{"formula": "orthorhombic PrScO3 (praseodymium scandium oxide)", "sg": "Pnma", "case": "structure relaxed with r2SCAN+D4", "xc": "r2SCAN", "remark": "of the electrons alone, at long wavelengths", "refractive index (RI)": 2.14, "birefringence δ": 0.0536, "measured": "PrScO3 (Pnma): refractive index = 2.15 (film, at 400 nm, ellipsometry)"}
{"formula": "cubic ZrTe3O8", "sg": "Ia-3", "xc": "B3LYP", "remark": "of the electrons alone, at long wavelengths", "refractive index (RI)": 1.98, "birefringence δ": 0.000}
{"formula": "rock-salt barium monosulfide", "sg": "Fm-3m", "case": "based on the r²SCAN-rVV10 crystal structure", "xc": "HSE06", "remark": "on the structure from r²SCAN+rVV10, of the electrons alone, at long wavelengths", "refractive index (RI)": 2.07, "birefringence δ": 0.000, "measured": "refractive index = 2.155 (B1, rock salt, at 589 nm)"}
{"formula": "tetragonal NH6AsO4 (monoammonium arsenate)", "sg": "I-42d", "xc": "r2SCAN", "remark": "of the electrons alone, at long wavelengths", "refractive index (RI)": 1.57, "birefringence δ": 0.0878, "measured": "refractive index = 1.6401 (at 300 nm, in the basal plane)"}
{"formula": "tetragonal ZnTa2O6 (zinc tantalate)", "sg": "P4_2/mnm", "xc": "HSEsol", "remark": "of the electrons alone, at long wavelengths", "refractive index (RI)": 2.17, "birefringence δ": 0.0779}
{"formula": "rock-salt rubidium bromide", "case": "based on the r²SCAN-rVV10 crystal structure", "xc": "r2SCAN+rVV10 with independent particles and HSE06's gap, at 589 nm", "refractive index (RI)": 1.62, "birefringence δ": 0.000, "measured": "refractive index = 1.553 (powder, at 589 nm, grain immersion in white light)"}
{"formula": "CdCl2-type nickelous iodide", "sg": "R-3m", "xc": "PBE", "remark": "of the electrons alone, at long wavelengths", "refractive index (RI)": 2.79, "birefringence δ": 0.749}
{"formula": "tetragonal BaNd2ZnO5", "sg": "I4/mcm", "xc": "r2SCAN", "remark": "of the electrons alone, at long wavelengths", "refractive index (RI)": 2.11, "birefringence δ": 0.0213}
{"formula": "orthorhombic terbium manganite", "case": "structure relaxed with r2SCAN+D4", "xc": "HSE06", "remark": "on the structure from r²SCAN+D4, of the electrons alone, at long wavelengths", "refractive index (RI)": 2.22, "birefringence δ": 0.0913}
{"formula": "hexagonal Ba3ZnSb2O9", "sg": "P6_3/mmc", "xc": "BLYP", "remark": "of the electrons alone, at long wavelengths", "refractive index (RI)": 2.08, "birefringence δ": 0.0496}
{"formula": "orthorhombic BaEr2ZnO5", "sg": "Pnma", "xc": "r2SCANh", "remark": "of the electrons alone, at long wavelengths", "refractive index (RI)": 2.00, "birefringence δ": 0.0141}
{"formula": "γ-CuI", "sg": "F-43m", "xc": "PBE", "remark": "of the electrons alone, at long wavelengths", "refractive index (RI)": 2.52, "birefringence δ": 0.000, "measured": "refractive index = 2.392 (zincblende, at 532 nm)"}
{"formula": "CdIn2S4", "sg": "Fd-3m", "xc": "revPBE+D3", "remark": "of the electrons alone, at long wavelengths", "refractive index (RI)": 2.63, "birefringence δ": 0.000, "measured": "refractive index = 2.55"}
{"formula": "orthorhombic KVO3 (potassium vanadium trioxide)", "sg": "Pbcm", "xc": "HSEsol", "remark": "of the electrons alone, at long wavelengths", "refractive index (RI)": 1.73, "birefringence δ": 0.0803, "measured": "refractive index = 1.842 (at 589 nm, middle principal value), size of the birefringence = 0.142"}
{"formula": "KTP-type thallium titanyl phosphate", "xc": "r2SCAN", "remark": "of the electrons alone, at long wavelengths", "refractive index (RI)": 2.05, "birefringence δ": 0.0782}
{"formula": "perovskite potassium trifluoromagnesate", "sg": "Pm-3m", "xc": "PBEsol", "remark": "of the electrons alone, at long wavelengths", "refractive index (RI)": 1.46, "birefringence δ": 0.000, "measured": "refractive index = 1.404 (at 632.8 nm)"}